Compound	Symmetry	Case	Functional	Remark	Result	observed
C51H33Cl3O4S4	P1	under 2 GPa pressure	rVV10	-	maximum distance from S to its first-shell neighbors 1.761 Å; volume strain εV -8.852 %	-
HfS8Si3	C2/m	-	SevenNet-l3i5 (machine-learned potential)	-	volume per atom 19.1 Å3/atom	-
CaV2O6 (calcium metavanadate)	C2/m	uniaxial strain ε = -1.5% along [010]	PBEsol	-	volume per atom 14.7 Å3/atom	-
PbSnZn2Te4	P3m1	-	r2SCAN	-	reflectance at 589 nm 34.15 %; 589 nm refractive index 3.676; optical constant k at λ = 589 nm 0.683; 193 nm refractive index 1.144; optical constant k at λ = 193 nm 1.917	-
Au4Cr	I4/m	-	LDA	-	DOS within ~0.2 eV of EF 0.510 states/eV per atom; spin polarization ratio near the Fermi energy 32.80 %; max. atomic spin moment ms 3.419 Bohr magnetons	ordered moment = 3.2 μB (Au4X structure, for Cr, literature magnetic measurement)
Mo2ZnC	R-3m	-	vdW-DF	-	DOS within ~0.2 eV of EF 0.795 states/eV per atom; average Fermi velocity 3.391 10⁵ m/s	-
Pd2Si (palladium silicide)	P-62m	-	MS-B86bl	-	ΔEf -0.74 eV atom⁻¹	formation enthalpy = -240.2 kJ/mol, or -0.8297 eV/atom
AlWTiHf2N5	Imm2	+1% uniaxial strain along [010]	WC	-	computed electronic band gap 0.00 eV	-
As4Te3	R-3m	+2.4% (0001) biaxial strain, out-of-plane dimension fixed	LDA	-	DOS within ~0.2 eV of EF 0.064 states/eV per atom	-
Mg2PbTe5Zn2	I-4m2	-	MN15	-	computed min. direct gap 3.009 eV	-
Pt3TeSe3S2	Cm	-1.5% biaxial strain in the (010) plane	r2SCAN	-	DOS within ~0.2 eV of EF 0.164 states/eV per atom	-
Ag3In	I4/mmm	-	r2SCAN	-	computed electronic band gap 0.00 eV	-
MnB2	P6/mmm	-	r2SCAN	not the ground state	net spin moment 0.97 μB/atom	saturation moment per atom = 0.0633 μB (AlB2 type)
Cd2K2Rb2SiSn	Amm2	-	PBEsol	doubtful: the gap is so narrow that the bands may be crossed or inverted	computed electronic band gap 0.13 eV	-
Cu2Sn2Y	P4/nmm	biaxially strained by +2% in the (001) plane	PBEsol	doubtful	DOS within ~0.2 eV of EF 0.315 states/eV per atom; strain energy per atom 5.692 meV per atom	-
MgZn4S3Te2	R3m	-	TASK	-	computed electronic band gap 1.81 eV	-
beta-mercury sulfide	F-43m	-3.6% [111] uniaxial strain, lateral dimensions fixed	sX-LDA	-	computed min. direct gap 0.224 eV; strain energy per atom 10.99 meV per atom; uniaxial stress (tension positive) -3.677 GPa	HgS (F-43m): optical gap = 0.54 eV (film, absorption edge from transmission and reflection)
Cs3O4Re	I-42m	-	HSE06	-	volume per atom 24.6 Å3/atom	-
CaVCrB6	Imm2	+0.8% biaxial strain in the (001) plane	PET-OMAD-S (machine-learned potential)	-	strain energy per atom 1.446 meV per atom; direction-averaged in-plane stress σip (positive for tension) 3.100 GPa	-
Br6Hg3Se2Sn	C2/m	-	HSE06	-	ΔEf -0.61 eV atom⁻¹	-
Cu2HfP2	P-3m1	-1% biaxial strain in the (0001) plane	optB88-vdW	-	DOS within ~0.2 eV of EF 0.131 states/eV per atom; strain energy per atom 2.562 meV per atom; direction-averaged in-plane stress σip (positive for tension) -2.608 GPa	-
Ga3SSe2	P3m1	biaxially strained by +0.75% in the (0001) plane	r2SCAN+D3(BJ)	-	conduction-band effective mass 0.20 mₑ	-
α-quartz germanium dioxide	-	-	r2SCAN	-	volume per atom 13.6 Å3/atom	volume = 13.54 Å³/atom (298 K, diffraction)
C6H5BrN2	P-1	-	HSE06+D3	-	volume per atom 12.5 Å3/atom	-